crystal  symmetry  system  functional  result  observed
hexagonal Mo2Al  P6_3/mmc  -  SevenNet-l3i5 (machine-learned potential)  lowest optical phonon frequency at Γ (imaginary shown as negative) -152.3 1/cm  -
InSBr  Pmn21  -  MACE-MPA-0+D3(BJ) (machine-learned potential)  ΔEf -0.9 eV atom⁻¹  -
rhombohedral Tl2CdPbBr6  R3  -  GLLB-SC  electron band mass 0.43 m_e  -
monoclinic NaI2  C2/m  -  LDA  cell volume per atom 36 A^3/atom  -
tetragonal CuHg2GaS4  I-4  -  HSE06  calculated lowest direct bandgap 0.979 eV  -
cubic WV  Pm-3m  -  PET-OMat-S (machine-learned potential)  ΔEf -0.1 eV atom⁻¹  -
RbMg3ZnPAs2  Pmm2  -  r2SCAN  a-axis lattice constant 4.259 angstrom; unit-cell edge length b 4.408 angstrom; lattice parameter c 10.40 angstrom; volumetric mass density 3.441 g/cm^3; average nearest-neighbor distance 2.717 angstrom  -
hexagonal Mg3BN3  P6_3/mmc  (0001)-plane biaxial strain: -3%  PET-OMat-S (machine-learned potential)  cell volume per atom 12 A^3/atom  unstrained Mg3BN3 (P63/mmc): volume 12.46 Å³/atom (diffraction)